Calculated properties

At the r²SCAN+rVV10 level, AlO(NO<sub>3</sub>) (space group I-4, tetragonal) shows a bulk modulus of 27 GPa.

At the r²SCAN level, V<sub>4</sub>CP<sub>2</sub> (space group P-62m, hexagonal) shows a bulk modulus of 222 GPa.

According to r²SCAN, Li4SrLa3V6O18 (space group P4/mmm) has a bulk modulus of 185 GPa.

At the r²SCAN level, Sc<sub>2</sub>SbAs (space group P6<sub>3</sub>/mmc, hexagonal) shows a bulk modulus of 81 GPa.

According to r²SCAN+U, Ti<sub>3</sub>O<sub>5</sub> (space group C2/c, monoclinic) has a bulk modulus of 140 GPa.

At the r²SCAN+U+rVV10 level, Fe<sub>7</sub>O<sub>7</sub>(OH)<sub>5</sub> (space group Cm, monoclinic) shows a bulk modulus of 96 GPa.

According to r²SCAN, Cr3Co7Ga6 (space group P4/mmm) has a bulk modulus of 171 GPa.

At the r²SCAN level, NaAgSn<sub>2</sub>F<sub>10</sub>·2H<sub>2</sub>O (space group P1, triclinic) shows a bulk modulus of 25 GPa.

At the r²SCAN+rVV10 level, In2TeS2 (space group I41md) shows a bulk modulus of 20 GPa.

According to r²SCAN+U, CaTi4O8 (space group P-1) has a bulk modulus of 90 GPa.

According to r²SCAN, CaFe2Si2 (space group I4/mmm) has a bulk modulus of 93 GPa.

At the r²SCAN level, CaAuOF (space group R3m, rhombohedral) shows a bulk modulus of 69 GPa.

According to r²SCAN, Al<sub>2</sub>(N<sub>3</sub>)<sub>3</sub>N (space group R-3m, rhombohedral) has a bulk modulus of 11 GPa.

At the r²SCAN+rVV10 level, orthorhombic InS (space group Pnnm) shows a bulk modulus of 34 GPa.

According to r²SCAN+U, Ti<sub>5</sub>O<sub>8</sub> (space group P1, triclinic) has a bulk modulus of 133 GPa.

According to r²SCAN, TiV<sub>2</sub>O<sub>4</sub> (space group Fd-3m, cubic) has a bulk modulus of 188 GPa.

At the r²SCAN level, SrO<sub>2</sub> (space group P1, triclinic) shows a bulk modulus of 69 GPa.

According to r²SCAN, AgSbO<sub>3</sub> (space group Fd-3m, cubic) has a bulk modulus of 149 GPa.

At the r²SCAN level, zircon-type YAsO<sub>4</sub> (space group I4<sub>1</sub>/amd, tetragonal) shows a bulk modulus of 140 GPa. Experiment gives it a bulk modulus of 142 GPa (zircon, powder, 300 K, high-pressure XRD).

At the r²SCAN level, Ca<sub>2</sub>SiO<sub>4</sub> (space group Cm, monoclinic) shows a bulk modulus of 101 GPa. When Ca2SiO4 (P21/c) is measured, the bulk modulus is 103 GPa (powder).

At the r²SCAN+U level, Mn<sub>3</sub>In<sub>3</sub>F<sub>11</sub> (space group P1, triclinic) shows a bulk modulus of 48 GPa.

At the r²SCAN level, Mn2GaSb (space group P4/nmm) shows a bulk modulus of 19 GPa.

At the r²SCAN+rVV10 level, BaPbSn (space group P2<sub>1</sub>/m, monoclinic) shows a bulk modulus of 37 GPa.

According to r²SCAN+rVV10, BaIn<sub>2</sub>BiSb (space group P2/m, monoclinic) has a bulk modulus of 36 GPa.

According to r²SCAN, TcMn6Os (space group Amm2) has a bulk modulus of 129 GPa.

At the r²SCAN+U level, Ac2FeAlO6 (space group P4/nbm) shows a bulk modulus of 189 GPa.

According to r²SCAN, ScIr<sub>5</sub>PtSnB (space group Imm2, orthorhombic) has a bulk modulus of 264 GPa.

According to GGA-PBEsol, La2FeRh4B4 (space group Fmmm) has a bulk modulus of 190 GPa.

At the r²SCAN level, VCo<sub>2</sub>Ir (space group P4/mmm, tetragonal) shows a bulk modulus of 229 GPa.

At the r²SCAN+rVV10 level, hexagonal LiZnSb (space group P6<sub>3</sub>mc, hexagonal) shows a bulk modulus of 53 GPa.

At the r²SCAN level, Ag<sub>2</sub>MgI<sub>4</sub> (space group I-42m, tetragonal) shows a bulk modulus of 14 GPa.

At the r²SCAN level, GaCr<sub>2</sub>TiN<sub>2</sub> (space group P6<sub>3</sub>/mmc, hexagonal) shows a bulk modulus of 186 GPa.